rock-salt titanium nitride [Fm$\bar{3}$m], biaxially strained by +2% in the (110) plane by GFN1-xTB (tight binding) => mean atomic volume 9 A^3/atom [measured: unstrained TiN (Fm-3m): volume = 9.49 Å³/atom (diffraction)]
Cr1 Hf1 N2 [P4/mmm] by DFT-PBEsol => DOS near E$_{F}$ (about ±0.2 eV) 0.333 states/eV per atom, Fermi velocity averaged over the Fermi surface 6.092 10⁵ m/s, spin polarization near the Fermi level 11.01 %, maximum site-projected spin moment 2.630 μB
In2 S1 Se1 [Pm], Pm chemical order, 61% hetero-pairs by PBE+D3(BJ) => mass density 5.083 g cm⁻³, average distance from each atom to its closest neighbor 2.569 Å, cell parameter a 6.847 Å, unit cell dimension b 3.957 Å, unit-cell parameter c 16.58 Å, angle between the a and c axes of the conventional cell 97.85 °
ZnTe (zinc telluride) [F$\bar{4}$3m] by SevenNet-l3i5 (machine-learned potential) => Voigt–Reuss–Hill shear modulus 19.30 GPa, Hill-averaged Young's modulus 50.71 GPa, C11 59.89 GPa, C12 38.23 GPa, C44 28.40 GPa [measured: shear modulus = 23 GPa (polycrystal, 298 K), Young's modulus = 61.1 GPa, C11 = 71.3 GPa (cubic), C12 = 42.3 GPa, C44 = 31.2 GPa (cubic)]
MgSiN$_{2}$ (magnesium silicon nitride) [R3m] by PBE+D3(BJ) => Voigt–Reuss–Hill shear modulus 82.95 GPa, Hill-averaged Young's modulus 212.4 GPa, C11 312.1 GPa, C12 105.2 GPa, C13 62.33 GPa [measured: MgSiN2 (Pna21): shear modulus = 113 GPa (powder), Young's modulus = 281 GPa (ceramic)]
BaNi2Sb2O8 [R3] by PW91 => average electron effective mass 0.37 mₑ
MoReS2Se2 [Cm], +0.8% biaxial strain in the (100) plane by PBE+D3(BJ) => DOS near E$_{F}$ (about ±0.2 eV) 0.443 states/eV per atom, energy relative to the unstrained structure 1.272 meV atom⁻¹, avg. in-plane stress (+ = tension) 1.387 GPa
ZrFe6Ge6 [P6/mmm] by DFT-PBEsol => mean atomic volume 13 A^3/atom [measured: volume = 13.59 Å³/atom (diffraction)]
Bi2 Nb1 O8 Ta1 [Pm] by DFT-PBEsol => cell parameter a 4.569 Å, unit cell dimension b 3.207 Å, unit-cell parameter c 11.39 Å, mass density 8.156 g cm⁻³, average distance from each atom to its closest neighbor 2.040 Å, angle between the a and c axes of the conventional cell 90.25 °
fluorite-type mercuric fluoride, under an applied pressure of 5 GPa by GW (G0W0@PBE) => calculated E$_{g}$^dir 2.651 eV
CuAu-type GaInP$_{2}$, biaxially strained by +2.4% in the (001) plane by DFT-PBEsol => calculated E$_{g}$^dir 0.804 eV [measured: unstrained Ga0.5In0.5P (alloy, F-43m): band gap = 1.98 eV]
Al1 Ga1 P2 [P$\bar{4}$m2], [110] axis strained by -2.25%, remaining dimensions unchanged by GFN1-xTB (tight binding) => energy relative to the unstrained structure 3.597 meV atom⁻¹, axial stress under uniaxial loading (tensile positive) -2.348 GPa